Al2NP (R3m), on the lattice of Ga2NP / DFT (r2SCAN) (remark: without LO-TO splitting) / maximum zone-center phonon frequency (no LO-TO splitting) 717 1/cm
AgLiNaSb (P6_3mc, hexagonal), +0.5% biaxial strain in the (0001) plane / DFT (r2SCAN) / frequency of the lowest Γ-point optical mode (negative values denote imaginary frequencies) 30.22 1/cm
B2 RuAl (Pm-3m), -1.5% uniaxial strain along [111] / CHGNet 0.3.0 (machine-learned potential) / atomic volume 13 Å^3/atom [measured: unstrained RuAl (Pm-3m): volume = 13.39 Å³/atom (diffraction)]
Ba2C2Te (C2/m, monoclinic) / hybrid DFT (HSE06) / calculated band gap Eg 2.3 eV
PtS4Se2Ti2 (P3m1, trigonal) / rVV10 / ΔEf -1.0 eV per atom
Ge5Se6 (C2/m, monoclinic) / DFT (r2SCAN) / ρ_calc 5.521 g/cc / mean nearest-neighbour (NN) spacing 2.616 angstrom / unit-cell edge length a 6.707 angstrom / lattice constant b 11.75 angstrom / c-axis length 6.751 angstrom / β (conventional cell) 108.8 deg
Mg2Cd2SSe3 (P3m1), +2% biaxial strain in the (11-20) plane / DFT (r2SCAN) / lattice strain perpendicular to the (11-20) planes -1.987 %
BaZnGe (P4/nmm) / hybrid DFT (HSE06) / calculated band gap Eg 0.0 eV
CGe4Sn3 (P3m1, trigonal) / DFT (r2SCAN) (remark: without LO-TO splitting) / maximum zone-center phonon frequency (no LO-TO splitting) 571 1/cm
HfIn3N4 (Pm-3m, cubic) / BLYP (remark: doubtful: it includes the strain energy of another functional's geometry) / ΔEf -0.1 eV per atom
PbSeSn2Te3Zn (Amm2, orthorhombic) / DFT (r2SCAN) / atomic volume 32 Å^3/atom
ZnCd3Zr4Bi4 (I4mm) / DFT (PBEsol) / electronic DOS in a window of about ±0.4 eV centered on the Fermi energy 0.492 states/eV per atom / Hill shear modulus 30.55 GPa / isotropic Young's modulus in the Voigt–Reuss–Hill (VRH) scheme 80.25 GPa / elastic modulus C11 129.7 GPa / elastic modulus C12 25.19 GPa / elastic modulus C13 51.76 GPa